Calculations on Mg5Ge3H [I4/mcm] with PBE+D3(BJ) yield a volume of 17.9 Å³/atom.

With PBEsol, we obtain for Hf2PbSrO6 [P4/mmm, tetragonal] (remark: doubtful) an electron effective mass of 0.46 m_e.

With PBEsol, we obtain for γ-Nb4N3 [I4/mmm] (-1.2% biaxial strain in the (001) plane) a density of states within about 0.2 eV of the Fermi level of 0.395 states/eV per atom, an energy relative to the unstrained cell of 8.148 meV/atom and a mean in-plane stress, positive in tension of -9.392 GPa.

With GFN1-xTB (tight binding), we obtain for AgPt7 [Fm-3m] a volume of 17.3 Å³/atom.

With vdW-DF-cx, we obtain for TaSTe [R3m, rhombohedral] a theoretical band gap of 0.00 eV.

With r2SCAN, we obtain for B1 PbTe (+2.4% uniaxial strain along [001], other dimensions held) a lowest optical phonon at the zone centre (negative if imaginary) of -37.42 cm⁻¹.

With r2SCAN, we obtain for Ge9Si [I-4m2] (+1.2% biaxial strain in the (001) plane) a strain normal to the (001) plane of -0.846 %.

With PBE, we obtain for TaTiCSi [R3m, rhombohedral] a lattice constant a of 3.078 Å, a lattice constant c of 19.96 Å, a density of 8.177 g/cm³, a mean distance to the nearest neighbour of 2.292 Å, a shortest distance from Si to its first shell of neighbours of 2.766 Å and a longest distance from Si to its first shell of neighbours of 3.078 Å.

Calculations on V2HfH4 [I4_1/a, tetragonal] with PBE yield a density of states within about 0.4 eV of the Fermi level of 0.488 states/eV per atom.

With MACE-MPA-0 (machine-learned potential), we obtain for Ni4HfSrSi4 [C2/m, monoclinic] a lowest optical phonon at the zone centre (negative if imaginary) of 76.40 cm⁻¹.

Calculations on ordered In0.75Ga0.25Sb [R3m, rhombohedral] with PBEsol (remark: doubtful) yield a density of states within about 0.2 eV of the Fermi level of 0.029 states/eV per atom.

With GFN1-xTB (tight binding), we obtain for In5PAs3Sb [Cm, monoclinic] a volume of 28.9 Å³/atom.

Calculations on MoTiS4 [P-3m1] with LDA yield a formation energy of -1.19 eV/atom.

Calculations on BaSrHf2O6 [P4/mmm] with PBEsol yield a formation energy of -3.50 eV/atom.

With r2SCAN, we obtain for Al2BiLaO6 [P4_2/mcm, tetragonal] (-3% biaxial strain in the (001) plane) a theoretical smallest direct gap of 3.383 eV.

With PBEsol, we obtain for Zn2CuO3 [R3, rhombohedral] (at 5 GPa) a lattice constant a of 5.491 Å, a lattice constant c of 15.59 Å, a density of 5.931 g/cm³, a mean distance to the nearest neighbour of 1.933 Å and a mean distance from the Cu site to its 4 nearest neighbours of 1.939 Å.

With rVV10, we obtain for Sc2Ge2S5 [P-3m1] a hole mass (harmonic mean over directions) of 0.559 m_e.

Calculations on LaScO3 [P3m1] (at 8 GPa) with HSE06 yield a theoretical band gap of 5.29 eV. Measurements on LaScO3 (Pnma) at ambient pressure find a band gap of 6.0 eV (onset of optical conductivity).

Calculations on KI [Fm-3m, cubic] (at 8 GPa) with GW (G0W0 from PBE) yield a theoretical band gap of 6.21 eV. In the lab, KI (rocksalt, Fm-3m) at ambient pressure shows a band gap of 6.2 eV.

Calculations on a nanosheet of Sn3SSe5 with SCAN (remark: doubtful) yield an electron affinity of 5.36 eV.

With EAM (force field), we obtain for NiCo7Fe8 [P4/mmm, tetragonal] (-3% biaxial strain in the (001) plane, other dimensions held) an energy relative to the unstrained cell of 25.40 meV/atom and a mean in-plane stress, positive in tension of -12.67 GPa.

With SevenNet-0 (machine-learned potential), we obtain for NbHf2TiO8 [Pmmm, orthorhombic] (remark: without LO-TO splitting) a highest zone-center phonon of 720 cm-1.

Calculations on RbO3Cl [R3m, rhombohedral] with PBE yield a volume of 19.6 Å³/atom. In the lab, it shows a volume of 17.51 Å³/atom (diffraction).

Calculations on ordered Si0.5Ge0.5 [P3m1, trigonal] (-0.75% uniaxial strain along [0001]) with SCAN yield a volume of 21.2 Å³/atom.

Calculations on AuFe3C2 [P6/mmm, hexagonal] with PBE yield a magnetic moment of 0.22 μB/atom.

With HSE03, we obtain for CSi9 [I-4, tetragonal] a theoretical smallest direct gap of 1.540 eV.

With LDA, we obtain for Ga3Sc2YN6 [P3m1, trigonal] a theoretical band gap of 0.66 eV.

Calculations on CdSnO2 [P4mm] with PBE+D3(BJ) yield a volume of 16.8 Å³/atom.

With MACE-MPA-0 (machine-learned potential), we obtain for TiMgO3 [I4/mcm, tetragonal] a highest zone-centre vibration of the computed cell of 882.9 cm⁻¹.

Calculations on Al2RhCo [P4/mmm, tetragonal] with PBEsol yield a density of states within about 0.2 eV of the Fermi level of 0.359 states/eV per atom, a mean Fermi velocity of 3.559 10⁵ m/s, a spin polarisation near the Fermi level of 23.28 % and a largest spin moment on one atom of 0.280 μB.

With GLLB-SC, we obtain for Sc2O3 [R3m] a theoretical smallest direct gap of 6.456 eV. In experiments on Sc2O3 (bixbyite, Ia-3), the band gap is 6.3 eV.

Calculations on Mn13Y3C2 [P6/mmm, hexagonal] with PBE yield a largest spin moment on one atom of 1.790 μB.